Computed values

formula & symmetry & system & lab value & functional & remark & result \\
\hline
SbB5P6 & Amm2 & - & - & r2SCAN+rVV10 & - & E_f 0.39 eV/atom \\
Pb5SSe4 & Immm & +1.2% uniaxial strain along [001] & - & PBE & - & hole eff. mass (directional harmonic avg.) 0.139 m_0; strain energy per atom 0.718 meV per atom; uniaxial stress (tension positive) 0.666 GPa \\
Si4Ge3Sn & Cm & +2.4% uniaxial strain along [010] & - & PET-MAD-S 1.6 (machine-learned potential) & - & strain energy per atom 4.459 meV per atom; uniaxial stress (tension positive) 2.590 GPa \\
LuBaLiTeO6 & F-43m & on the lattice of LiBaPrTeO6 & - & HSE03 & - & computed band gap Eg 4.00 eV \\
SnCdF6 & R-3 & +1.5% biaxial strain in the (0001) plane & unstrained SnCdF6 (R-3): volume = 15.06 Å³/atom (diffraction) & LDA & doubtful: it relaxed to a cell whose proportions differ from the given one's by over 8% & mean atomic volume 13.4 Å3/atom \\
AgCs3O & P6_3/mmc & -3% biaxial strain in the (10-10) plane, other dimensions held & - & LDA & - & computed minimum direct band gap 1.178 eV \\
hcp Fe & P6_3/mmc & +1.5% uniaxial strain along [11-20] & - & EAM (force field) & - & lowest optical phonon frequency at Γ (imaginary shown as negative) 111.8 cm-1 \\
Al3Ga5P3As5 & P3m1 & - & - & PET-OMAD-S (machine-learned potential) & - & c44 31.39 GPa \\
HfAl2MgO6 & P4/mmm & - & - & PBE & - & hole eff. mass (directional harmonic avg.) 0.956 m_0; isotropic shear modulus μ (Hill approximation) 114.3 GPa; modulus of elasticity (Hill average) 288.0 GPa; c11 385.9 GPa; c12 108.0 GPa \\
V3NiCu2O8 & C2/m & - & - & PBE+U & - & E_f -1.87 eV/atom \\
SrAsFeMnO6 & R3 & - & - & PBE+U & - & magnetic moment 0.20 μB per atom \\
GaN & - & sheet & - & rSCAN & doubtful & lowest optical phonon frequency at Γ (imaginary shown as negative) 281.1 cm-1 \\
Nb3Ta3C4 & P3m1 & - & - & rev-vdW-DF2 & doubtful: the average over energy may be far from the value at the Fermi level itself, and can even change the other way & average DOS within approximately ±0.2 eV of the Fermi level 0.638 states/eV per atom \\
AlB5N6 & Amm2 & - & - & rev-vdW-DF2 & doubtful & hole eff. mass (directional harmonic avg.) 1.141 m_0 \\
t-Te & - & +1.6% biaxial strain in the (0001) plane & unstrained Te (P3221): highest zone-centre phonon = 141 cm⁻¹ (Raman at room temperature) & PBE+D3(BJ) & without LO-TO splitting & highest phonon wavenumber at q = 0 (without LO–TO splitting) 129 cm-1 \\
Sn2CaPbO6 & P4/mmm & at 8 GPa & - & r2SCAN & - & mean atomic volume 12.7 Å3/atom \\